First-principles data

| compound | symmetry | system | functional | computed band-gap energy [eV] | experiment |
|---|---|---|---|---|---|
| hexagonal MnCo | P6̄m2 | ε_[0001] = +3%, uniaxial | DFT-PBEsol | 0.00 | - |
| orthorhombic RuNiGe₂ | Pmc2₁ | - | LAK | 0.00 | - |
| rhombohedral BaB₂ZrO₆ | R3̄ | biaxially strained by -3% in the (0001) plane | HSE06@PBE | 6.78 | - |
| beta-NbNO | - | biaxially strained by +3% in the (001) plane | HSE06@PBE | 2.93 | NbNO (P21/c): band gap = 2.1 eV (film) |
| hexagonal ordered ZnS₀.₅Se₀.₅ | P6₃mc | - | HSE06@PBE | 2.63 | - |
| cubic ordered Mo₃Al₀.₅In₀.₅ | Pm3̄ | - | DFT (r2SCAN) | 0.00 | - |
| rhombohedral InSc₂AlO₆ | R3 | biaxially strained by +0.5% in the (0001) plane | LAK | 4.64 | - |
| cubic Zn₃As₂ | Pn3̄m | at 1.5 GPa | RPBE | 0.00 | Zn3As2 (α) at ambient pressure: band gap = 0.93 eV (298 K) |
| cubic Cs₂SeBr₆ | Fm3̄m | - | HSE06@PBE | 2.59 | - |
| orthorhombic ordered Hf₀.₅Zr₀.₅As₂ | Pmn2₁ | +3% biaxial strain in (100), no Poisson relaxation | revPBE | 0.00 | - |
| tetragonal ordered Cd₀.₅Zn₀.₅O | P4̄m2 | biaxially strained by +1.2% in the (001) plane | hybrid DFT (HSE06) | 1.47 | - |
| In3GaSe4 | Cm | +1.2% uniaxial strain along [010] | r2SCAN+D3(BJ)-ATM | 0.77 | - |
| hexagonal Be₂GaN₂Cl | P6̄m2 | - | DFT-PBE | 0.84 | - |
| GeBr₂ | - | 2D form | DFT-PBE | 2.40 | - |
| monoclinic SiSI₂ | C2/m | - | DFT (r2SCAN) | 0.00 | - |
| SnGeO2 | - | sheet | DFT-PBEsol | 1.99 | - |
| tetragonal KFeBiTaO₆ | P4mm | - | LAK | 0.00 | - |
| Mg2PBr | R3m | -3% biaxial strain in the (11-20) plane | DFT-PBEsol | 0.21 | - |
| LiF | Pm-3m | at 6 GPa | PBE+D4 | 8.14 | LiF (NaCl structure, Fm-3m) at ambient pressure: band gap = 13.6 eV |
| hexagonal K₅CuSe₃ | P6̄2m | - | hybrid DFT (HSE06) | 1.60 | - |
| rhombohedral In₂GaAlO₆ | R3 | - | DFT-PBEsol | 2.04 | - |
| monoclinic WMoS₂Se₂ | Cm | +1.2% [010]/[001] shear strain | PBE0@PBE | 1.85 | WMoS2Se2 (alloy, P63/mmc): optical gap = 1.74 eV (nanostructure, UV-Vis absorbance) |
| orthorhombic Fe₂CoPt | Immm | - | DFT-PBE | 0.00 | - |
| TaNb5N6 | P-62m | +1.6% biaxial strain in the (0001) plane | revPBE | 0.00 | - |